With DFT-r2SCAN, we obtain for Li2BaPt3 (space group P6/mmm) a B_0 of 93 GPa. Calculations on Fe3Ni2 (space group I4/mmm) with DFT-r2SCAN yield a V/N of 11.3 Å^3/atom. With the study of a defect (r2SCAN, against HSE06's band edges), we obtain for Mn on Ge's site in Ba5Ge2N6 (space group C2/c) a defect formation energy at mid-gap under the most favorable growth conditions of 0.00 eV and a defect formation energy at mid-gap on the lowest-energy site under the most favorable growth conditions of 0.00 eV. With DFT-HSE06, we obtain for paraelectric BaAl2O4 a theoretical E_g (direct) of 5.81 eV. As measured, BaAl2O4 (P63) has an optical gap of 6.5 eV (roughly, at 10 K, by ultraviolet excitation spectroscopy, on a powder).